First-principles data

With DFT-PBEsol, we obtain for PbHf<sub>2</sub> (I4/mmm) a formation enthalpy of -0.04 eV atom⁻¹.

With r2SCAN, of the electrons alone, at long wavelengths, we obtain for monoclinic Cu2GeS3 (Cc) a refractive index of 3.390 and a double refraction of 0.243.

Calculations on YB<sub>2</sub>C<sub>2</sub> (P4/mbm) with r2SCAN+rVV10 yield a magnetic moment per atom of 0.00 μB per atom.

In the lab, Cs2TeCl6 (Fm-3m) shows an optical gap of 3.15 eV (powder, 300 K, UV-vis absorption). With GW (G0W0@r2SCAN), we obtain for vacancy-ordered double perovskite Cs<sub>2</sub>TeCl<sub>6</sub> (start: r²SCAN) a calculated energy gap of 4.43 eV.